Calculated properties

Within BEEF-vdW, tetragonal Ti2FeIr2CuGa2 (space group P-4m2, no. 115) (-1% isotropic strain within the (001) plane) is found to have a magnetic moment of 0.1 μB/atom.

Within vdW-DF2, Ag6AsPS6 (space group R3) is found to have a volume of 25 Å³/atom.

AgPtCu2 (space group P2/c) (+2% biaxial strain in the (001) plane) was studied in r2SCAN meta-GGA, where its longest distance from Pt to its first shell of neighbours equals 2.852 Å and its strain normal to the (001) plane equals -1.660 %.

tetragonal KNbO3 (space group P4mm, no. 99) (-1% isotropic strain within the (110) plane) was studied in HSE06 hybrid DFT, where its strain normal to the (110) plane equals 0.635 %.

Within DFT-LDA, rhombohedral Bi3SbTe6 (space group R-3m, no. 166) (R-3m ordering, 0% unlike pairs) (remark: doubtful: it includes the strain energy of another functional's geometry) is found to have a formation energy of -0.2 eV/atom.

Within SevenNet-0 (machine-learned potential), orthorhombic Eu2SnSeTe2 (space group Immm, no. 71) is found to have a volume of 33 Å³/atom.

tetragonal Y2InGa2N5 (space group I4mm, no. 107) was studied in HSE06 hybrid DFT, where its computed smallest direct gap equals 1.471 eV and its median energy of the optical transitions equals 6.185 eV.

Within DFT (PBEsol), PbH4O2Br2 (space group C2/m) (remark: without LO-TO splitting) is found to have a highest zone-center phonon of 3448 cm-1.

cubic UCo2In (space group Fm-3m, no. 225) was studied in MACE-MPA-0 (machine-learned potential), where its lowest optical phonon at the zone centre (negative if imaginary) equals -47.44 cm⁻¹.

rhombohedral Sc4Ag2InAl (space group R-3m, no. 166) was studied in HSE06 hybrid DFT, where its density of states within about 0.2 eV of the Fermi level equals 0.431 states/eV per atom.

Experiment gives unstrained CuAlS2 (chalcopyrite, I-42d) a refractive index of 2.4. chalcopyrite CuAlS2 (space group I-42d) (+2% biaxial strain in the (110) plane) was studied in HSE06 hybrid DFT, where its onset of strong absorption (10 per μm) equals 4.083 eV, its reflectance at 589 nm equals 17.78 %, its refractive index at 589 nm equals 2.458, its extinction coefficient at 589 nm equals 0.000, its refractive index at 193 nm equals 2.355 and its extinction coefficient at 193 nm equals 0.934.

Within DFT (PBEsol), TiMoIr2Co4 (space group Amm2) is found to have a bulk modulus of 291 GPa.

When Se (P3221) is measured, the smallest direct gap is 1.95 eV (at an unstated temperature). monoclinic Se (space group P2_1, no. 4) was studied in QSGW, where its computed smallest direct gap equals 1.204 eV.

Within rev-vdW-DF2, monoclinic Sc2SSeTe (space group Pm, no. 6) is found to have a computed band gap of 0.2 eV.

C6H14N2Te10 (space group P-1) was studied in HSE06+D3(BJ), where its volume equals 17 Å³/atom.

monoclinic Sc3Te2S2 (space group C2/m, no. 12) was studied in MACE-MPA-0 (machine-learned potential), where its lowest optical phonon at the zone centre (negative if imaginary) equals 59.34 cm⁻¹.

Within DFT (PBEsol), trigonal HfTi3Si2C6 (space group P3m1, no. 156) (remark: doubtful) is found to have an electron effective mass of 0.73 m_e.

Measurements on S (Fddd) find a volume of 25.52 Å³/atom (diffraction). trigonal S (space group P3_221, no. 154) was studied in r2SCAN+D3(BJ), where its volume equals 24 Å³/atom.

Within BEEF-vdW, Mg2Sc2Co (space group I4/mmm) is found to have a formation energy of -0.2 eV/atom.

tetragonal SnC9Si2 (space group P-4m2, no. 115) was studied in r2SCAN meta-GGA, where its density of states within about 0.4 eV of the Fermi level equals 0.040 states/eV per atom.

Within vdW-DF-cx, hexagonal Mo2VN (space group P6_3/mmc, no. 194) is found to have a density of states within about 0.2 eV of the Fermi level of 0.772 states/eV per atom.

Within r2SCAN meta-GGA, boron subarsenide (B6As) is found to have a formation energy of -0.2 eV/atom.

Cu3AsSeS3 (space group Ama2) was studied in HSE06 hybrid DFT (remark: doubtful: it includes the strain energy of another functional's geometry), where its energy relative to the Cm order equals 3.774 meV/atom.

Within DFT (PBEsol), orthorhombic CdHgZn3Se5 (space group Imm2, no. 44) (+2% isotropic strain within the (001) plane) is found to have an electron effective mass of 0.04 m_e.